Calculated properties

According to r2SCAN meta-GGA, TiHf4N5 (I4/mmm, #139) (under biaxial strain of -0.5% in the (001) plane) has an average volume per atom of 11 Å^3/atom.
At the GGA-PBE level, In2PAs (P-4m2) (at 4 GPa) shows an average volume per atom of 26 Å^3/atom.
At the GGA-PBEsol level, Cu (Fm-3m) shows an average volume per atom of 11 Å^3/atom. In experiments on Cu (Fm-3m), the volume is 11.81 Å³/atom (diffraction).
According to GGA-PBEsol, Zn3MgS4 (Pmc2_1, #26) has an average volume per atom of 20 Å^3/atom.